When the point defect Se_S in a sheet of BiInS (1 in 12) is calculated with hybrid DFT (HSE06), the calculated widest gap in the density of states around E_F is 1.943 eV and the calculated electronic gap between occupied and empty levels is 1.943 eV.
When the point defect Cd_Al (next to 4 As) in tetragonal Al4As3P (P-4m2) (1 in 16) is calculated with PBEsol+D3(BJ), the calculated widest gap in the density of states around E_F is 1.027 eV and the calculated electronic gap between occupied and empty levels is 0.000 eV.
When the point defect Ga_Hg (site 1 of 2) in monoclinic Cd2Hg2MgTe5 (Cm) (1 in 6) is calculated with hybrid DFT (HSE06), the calculated widest gap in the density of states around E_F is 0.982 eV and the calculated electronic gap between occupied and empty levels is 0.000 eV.
When a neutral La vacancy in BaLa2O4 (Cmcm) (28-atom cell) is calculated with WC, the calculated widest gap in the density of states around E_F is 2.962 eV and the calculated electronic gap between occupied and empty levels is 0.000 eV.
When the neutral point defect Va_Ca in monoclinic Ca2FeO6Sb (P21/c) (40-atom cell) is calculated with DD-RSH-CAM (remark: not the ground state; doubtful), the calculated widest gap in the density of states around E_F is 2.784 eV.
We ran BEEF-vdW on the neutral point defect Va_Ca in johachidolite AlB3CaO7 (48-atom cell) and found that its calculated widest gap in the density of states around E_F is 5.810 eV and its calculated electronic gap between occupied and empty levels is 0.000 eV.
When the neutral point defect Cu_i in orthorhombic Cl2N2O4PdRb2 (Cmce) (44-atom cell) is calculated with DFT (r2SCAN) (remark: doubtful), the calculated widest gap in the density of states around E_F is 0.514 eV and the calculated electronic gap between occupied and empty levels is 0.369 eV.
When the point defect As_Bi in tetragonal zircon bismuth vanadium tetraoxide (I41/amd) (1 in 6) is calculated with hybrid DFT (HSE06), the calculated widest gap in the density of states around E_F is 3.659 eV and the calculated electronic gap between occupied and empty levels is 3.659 eV.
In experiments on undoped CuO2Y (phase not stated), the optical gap is 3.5 eV. When the point defect In_Cu in 2H delafossite CuO2Y (1 in 8) is calculated with hybrid DFT (HSE06), the calculated widest gap in the density of states around E_F is 1.944 eV and the calculated electronic gap between occupied and empty levels is 1.944 eV.
When O substituting for N in Al4NP3 (Cm) (25% O) is calculated with TASK, the calculated widest gap in the density of states around E_F is 1.557 eV and the calculated electronic gap between occupied and empty levels is 0.000 eV.
As measured, Ga2Te5 (I4/m) has a smallest direct gap of 1.36 eV (film, optical absorption corrected for scattering). When tetragonal Ga2Te5 (digallium pentatelluride) (I4/m) is calculated with DFT-PBEsol, the calculated widest gap in the density of states around E_F is 0.738 eV and the calculated electronic gap between occupied and empty levels is 0.738 eV.
We ran DFT (r2SCAN) on Cd substituting for La in monoclinic LaTaO4 (P21/c) (1 in 4) and found that its calculated widest gap in the density of states around E_F is 3.354 eV and its calculated electronic gap between occupied and empty levels is 0.659 eV.
We ran PBE0 on the neutral point defect Va_S (site 1 of 6) in trigonal Cd4HgS6Zn (P3m1) (36-atom cell) and found that its calculated widest gap in the density of states around E_F is 2.317 eV and its calculated electronic gap between occupied and empty levels is 2.317 eV.
When a vanadium atom occupying a germanium lattice site in half-Heusler GePtTi (25% V) is calculated with hybrid DFT (HSE06), the calculated widest gap in the density of states around E_F is 0.716 eV, the calculated electronic gap between occupied and empty levels is 0.000 eV and the largest local spin magnetic moment μ_spin is 2.166 μB.
When the point defect F_O (next to 1 Cd and 3 Zn) in orthorhombic CdO6Zn5 (C222) (1 in 12) is calculated with DFT (LDA), the calculated widest gap in the density of states around E_F is 0.201 eV and the calculated electronic gap between occupied and empty levels is 0.000 eV.
When the neutral point defect Sr_i in orthorhombic GaO8RuSr4 (Cmmm) (28-atom cell) is calculated with DFT (r2SCAN) (remark: not the ground state), the calculated widest gap in the density of states around E_F is 0.743 eV and the calculated electronic gap between occupied and empty levels is 0.422 eV.
When Ta2W2O11 (R-3m) is calculated with rVV10, the calculated widest gap in the density of states around E_F is 2.846 eV and the calculated electronic gap between occupied and empty levels is 2.846 eV.
When Pb5Sn2Se7 (P-1) is calculated with hybrid DFT (HSE06), the calculated widest gap in the density of states around E_F is 0.245 eV and the calculated electronic gap between occupied and empty levels is 0.245 eV.
We ran hybrid DFT (HSE06) on the neutral point defect As_Zn in rhombohedral AsCaHZn (R-3m) (56-atom cell) (remark: doubtful) and found that its calculated widest gap in the density of states around E_F is 0.582 eV.
When monoclinic Cd3Mg3S4Te2 (Pm) is calculated with hybrid DFT (HSE06), the calculated widest gap in the density of states around E_F is 1.833 eV and the calculated electronic gap between occupied and empty levels is 1.833 eV.
We ran HSEsol on the point defect As_Se in a sheet of Ga4S2SeTe (1 in 4) and found that its calculated widest gap in the density of states around E_F is 1.392 eV, its calculated electronic gap between occupied and empty levels is 0.745 eV, its total spin magnetic moment of the cell is 1 μB and its largest local spin magnetic moment μ_spin is 0.303 μB.
When the neutral point defect Lu_Y (site 1 of 2) in trigonal La3LuO9Y2 (P3m1) (30-atom cell) is calculated with hybrid DFT (HSE06), the calculated widest gap in the density of states around E_F is 3.133 eV and the calculated electronic gap between occupied and empty levels is 3.133 eV.
We ran B3PW91 on the neutral point defect S_Sn (next to 6 S) in monoclinic S3SeSnZr (C2/m) (24-atom cell) and found that its calculated widest gap in the density of states around E_F is 1.199 eV and its calculated electronic gap between occupied and empty levels is 1.199 eV.
We ran HSE12 on trigonal CdSTe2Zn2 (P3m1) and found that its calculated widest gap in the density of states around E_F is 1.909 eV and its calculated electronic gap between occupied and empty levels is 1.909 eV.
When triclinic Al21As9P10Si2 (P1) (close pair) is calculated with DFT (r2SCAN), the calculated widest gap in the density of states around E_F is 0.969 eV and the calculated electronic gap between occupied and empty levels is 0.969 eV.
We ran DFT (r2SCAN) on the neutral point defect Ge_i in trigonal GeIO6Rb (P312) (27-atom cell) and found that its calculated widest gap in the density of states around E_F is 2.388 eV and its calculated electronic gap between occupied and empty levels is 2.388 eV.
We ran DD-RSH-CAM on the point defect Sr_K in cubic perovskite potassium vanadium trifluoride (1 in 8) (remark: not the ground state; doubtful: the moment doesn't fit the electron count, so bands are partly filled on this k-mesh) and found that its calculated widest gap in the density of states around E_F is 5.032 eV, its calculated electronic gap between occupied and empty levels is 0.000 eV, its total spin magnetic moment of the cell is 24.75 μB and its largest local spin magnetic moment μ_spin is 2.502 μB.
When InGaSTe (Pm) is calculated with hybrid DFT (HSE06), the calculated widest gap in the density of states around E_F is 1.442 eV and the calculated electronic gap between occupied and empty levels is 1.442 eV.
We ran TPSSh on the neutral point defect Va_O (1-fold site) in monoclinic PbTiO3 (lead(II) titanate) (P21/m) (30-atom cell) and found that its calculated widest gap in the density of states around E_F is 1.917 eV and its calculated electronic gap between occupied and empty levels is 1.455 eV.
Experiment gives undoped ScNbO4 (monoclinic wolframite-type, P2/c) a band gap of 4.8 eV (powder, UV-vis diffuse reflectance). We ran DFT-PBEsol on the point defect Si_O (next to 2 Nb and 1 Sc) in wolframite-type scandium orthoniobate (P2/c) (6.25% Si) and found that its calculated widest gap in the density of states around E_F is 2.076 eV and its calculated electronic gap between occupied and empty levels is 0.574 eV.
When the point defect Zn_Ag in trigonal AgS2Y (P3m1) (1 in 9) is calculated with DFT (r2SCAN), the calculated widest gap in the density of states around E_F is 2.501 eV and the calculated electronic gap between occupied and empty levels is 0.000 eV.
Experimentally, undoped In2S3 (β, I41/amd) has a band gap of 2.0 eV. When the point defect P_S (site 2 of 3) in orthorhombic In2S3 (diindium trisulfide) (Pbam) (1 in 24) is calculated with HSE06+D3(BJ), the calculated widest gap in the density of states around E_F is 1.207 eV, the calculated electronic gap between occupied and empty levels is 1.207 eV, the total spin magnetic moment of the cell is 1 μB and the largest local spin magnetic moment μ_spin is 0.463 μB.